DFT results

Formula; Space group; Case; Functional; Remark; Result; experimental value
MgO; F-43m; (110)-oriented surface, thickness t = 8.2 Å; MACE-MPA-0 (machine-learned potential); -; surface energy 1.39 J/m²; MgO (Fm-3m): surface energy 1.2 J/m² (experimental)
Li5O5Ta; C2/m; -; HSE06@PBE; -; "calculated widest gap near the Fermi level 5.709 eV; calculated gap between filled and empty levels 5.709 eV"; -
HfZr2TiO8; Pm; Bi substituting for Ti, 1 in 4; GGA-PBEsol; doubtful: it includes the strain energy of another functional's geometry; substitution energy 6.66 eV; -
Os; P6_3/mmc; cobalt substitutional, site fraction 1/36; MACE-MPA-0 (machine-learned potential); -; substitution energy 0.39 eV; -
D022 Al3V; -; -; GGA-PBE; -; volume 14.7 Å³ per atom; -
CuPt-type AlInP2; -; (11-20)-oriented surface, thickness t = 8.0 Å; PET-MAD-S 1.6 (machine-learned potential); -; surface energy 0.80 J/m²; -
alpha-quartz SiO2; P3221; (0001) surface, 9.1 Å film; r²SCAN+D4; doubtful: it includes the strain energy of another functional's geometry; surface energy 2.65 J/m²; SiO2 (quartz, P3121): mean surface energy 0.78 J/m² (powder)
GeN4Si2; P2_1/m; (010)-oriented surface, thickness t = 7.5 Å; PBE0@PBE; -; calculated smallest direct gap 2.941 eV; -
AgLaO2; P6_3/mmc; neutral lanthanum antisite on the silver site, vs. pure elements, 32 atoms/cell; GGA-PBEsol; doubtful: it includes the strain energy of another functional's geometry; formation energy -1.85 eV; -
Al2As5Ga4P; P3m1; substitutional titanium on the gallium site (site 4 of 4), site fraction 1/12; GGA-PBE; -; "net spin moment of the cell 1 μB; largest spin moment on one atom 0.956 μB"; -
GeSb2Se2Te2; -; neutral Te vacancy (3-fold site) in a sheet, 28-atom cell; LDA; doubtful; ionization potential 4.90 eV; -
Ta4Zn5; I4/mmm; -; PET-MAD-S 1.6 (machine-learned potential); -; bulk modulus 139 GPa; -
CuIr2; I4/mcm; (101)-oriented surface, thickness t = 3.5 Å; GGA-PBEsol; -; density of states within about 0.2 eV of the Fermi level 1.051 states/eV per atom; -
Al2AsBP2; Imm2; (100)-oriented surface, thickness t = 9.2 Å; GGA-PBE; doubtful: it includes the strain energy of another functional's geometry; surface energy 0.86 J/m²; -
MoRuGe2; P21; (100) surface, 4.9 Å film; GGA-PBE; doubtful; density of states within about 0.2 eV of the Fermi level 0.332 states/eV per atom; -
Ge3Si13; Pm; substitutional gallium on the silicon site (site 7 of 13), 3.85% Ga-doped; GGA-PBE; -; "lattice constant a 6.761 Å; lattice constant b 3.921 Å; lattice constant c 13.01 Å; change in volume per atom 0.690 %"; -
Co2O4Si; Fd-3m; neutral silicon antisite on the cobalt site, cell size N_atoms = 28; vdW-DF-C09; -; "density of states within about 0.4 eV of the Fermi level 0.475 states/eV per atom; spin polarisation near the Fermi level -99.80 %; net spin moment of the cell 19 μB; largest spin moment on one atom 2.421 μB"; -
α-AlLiO2; -; (11-20)-oriented surface, thickness t = 12.7 Å; GGA-PBE; -; electron affinity 2.27 eV; -
Al2GaIn2Sb5; Imm2; (100)-oriented surface, thickness t = 9.1 Å; GGA-PBEsol; doubtful: it includes the strain energy of another functional's geometry; surface energy 0.54 J/m²; -
BiGeSbTe4; R3m; neutral tellurium antisite on the bismuth site, cell size N_atoms = 28; r²SCAN+rVV10; -; "mean outward shift of the defect site's first shell of neighbours 0.018 Å; largest shift of a host atom 0.238 Å"; -
3C-CSi; -; -; WC; -; calculated band gap 1.28 eV; band gap 2.3 eV (3C, indirect)
theta-Al2O3; -; -; GGA-PBE; -; mean distance from Al to its 4 nearest neighbours 1.844 Å; -
NbSi6Ta2; C222; (001)-oriented surface, thickness t = 6.6 Å; GGA-PBEsol; -; density of states within about 0.2 eV of the Fermi level 0.843 states/eV per atom; -
C2NbSi; R3m; -; GGA-PBE; doubtful: it includes the strain energy of another functional's geometry; formation energy 0.09 eV per atom; -
PtS2Se2Sn; P2/m; -; rev-vdW-DF2; -; hole mass (harmonic mean over directions) 0.370 m_e; -
Ge4Se3Te; -; 2D sheet; WC; doubtful: it includes the strain energy of another functional's geometry; energy of mixing from GeSe and GeTe as such sheets 12.19 meV/atom; -
TiSSe; P-3m1; sheet, 4 layers; LDA; -; calculated band gap 0.00 eV; -
N2OSi2; Cmc2_1; -; SevenNet-0+D3(BJ) (machine-learned potential); -; volume 11.9 Å³ per atom; volume 11.82 Å³/atom (diffraction)
body-centered cubic Au; -; (111)-oriented surface, thickness t = 3.7 Å; PBE+D3; doubtful; work function 5.10 eV; Au (Fm-3m): work function 5.31 eV ((111) face)
MoReS2Te2; Imm2; substitutional arsenic on the sulfur site (next to 2 Mo and 1 Re), site fraction 1/8; r²SCAN; -; "lattice constant a 7.028 Å; lattice constant b 7.370 Å; lattice constant c 10.31 Å; mean distance from the doped site to its 3 nearest neighbours 2.480 Å; change in volume per atom 0.278 %"; -
FeMnNi2; I-4m2; (100)-oriented surface, thickness t = 7.0 Å; GGA-PBEsol; not the ground state; surface energy 2.61 J/m²; -
Ga4PSb3; P-43m; -; GGA-PBE; -; "density of states within about 0.4 eV of the Fermi level 0.045 states/eV per atom; energy of mixing from GaP and GaSb in the F-43m structure 50.29 meV/atom"; -